First-principles data

| Formula | Space group | System | Functional | Remark | Magnetic moment [μB per atom] | lab value |
|---|---|---|---|---|---|---|
| MnFe2Al3 | P4/mmm | - | WC | - | 0.5 | - |
| MgMoCl₆ | R-3, rhombohedral | - | GGA-PBEsol | - | 0.2 | - |
| AgCu₂AlO₄ | I-42m, tetragonal | - | rVV10 | - | 0.2 | - |
| Ca₂VO₃ | Immm, orthorhombic | uniaxially strained by +0.8% along [010] | HSE06 | - | 0.0 | - |
| BaInFeF₆ | P3m1, trigonal | - | LDA+U | - | 0.6 | - |
| Mn₂SnSe₄ | Cmmm, orthorhombic | - | AM05 | - | 0.0 | - |
| Pt₃Rh | P-6m2, hexagonal | in the unit cell of Pt₃Au | r2SCAN+rVV10 | - | 0.6 | - |
| Fe₂IrZn | P4/mmm, tetragonal | - | BEEF-vdW | - | 1.5 | - |
| MnNi₃Ga₂ | P-3m1, trigonal | +1.5% biaxial strain parallel to (0001) | HSE06 | - | 1.0 | - |
| Fe₂CoIr₆ | P-31m, trigonal | - | WC | - | 0.7 | - |
| FeNi₂MgN | P4/mmm, tetragonal | - | LDA | - | 0.3 | - |
| VRuF₆ | R-3, rhombohedral | - | GGA-PBEsol | - | 0.1 | - |
| Cs₂KMoBr₃F₃ | Fmm2, orthorhombic | - | PBEsol+SOC | - | 0.3 | - |
| BaMn₂PbGe | Cmcm, orthorhombic | - | r²SCAN | not the ground state | 1.6 | - |
| BaSrCrTaO6 | F-43m | at 8 GPa | mBJ | not the ground state | 0.3 | - |
| CoAg₇ | Fmmm, orthorhombic | - | HSE06 | - | 0.0 | - |
| FePt₂Rh | I-4m2, tetragonal | under 4 GPa | WC | - | 0.9 | - |
| rhombohedral LaFeO₃ | - | under 5 GPa | PBEsol+SOC | - | 0.6 | LaFeO3 (orthorhombic perovskite, Pnma) at ambient pressure: saturation moment per atom 0.0088 μB (single crystal, in a saturating field, weak ferromagnetic moment of canted antiferromagnet) |
| CoCu₅ | Cmmm, orthorhombic | - | r2SCAN+rVV10 | - | 0.3 | - |
| EuC₂ | I4/mmm, tetragonal | +3% biaxial strain parallel to (001) | HSE12 | - | 2.3 | unstrained EuC2 (C2/c): saturation moment per atom 2.233 μB (ceramic, 2.5 K, vibrating sample magnetometry up to 14 T) |
| Ni3In | Pm-3m | -1% uniaxial strain along [110] | r²SCAN | - | 0.2 | - |
| Mn3Si | Pm-3m | on the lattice of Mn3Ge | GGA-PBEsol | - | 1.2 | - |
| Mn₃PtAs | P-4m2, tetragonal | - | r2SCAN+SOC | - | 0.0 | - |
| SnVS₄ | R3m, rhombohedral | in the unit cell of SnMoS₄ | r2SCAN+rVV10 | - | 0.2 | - |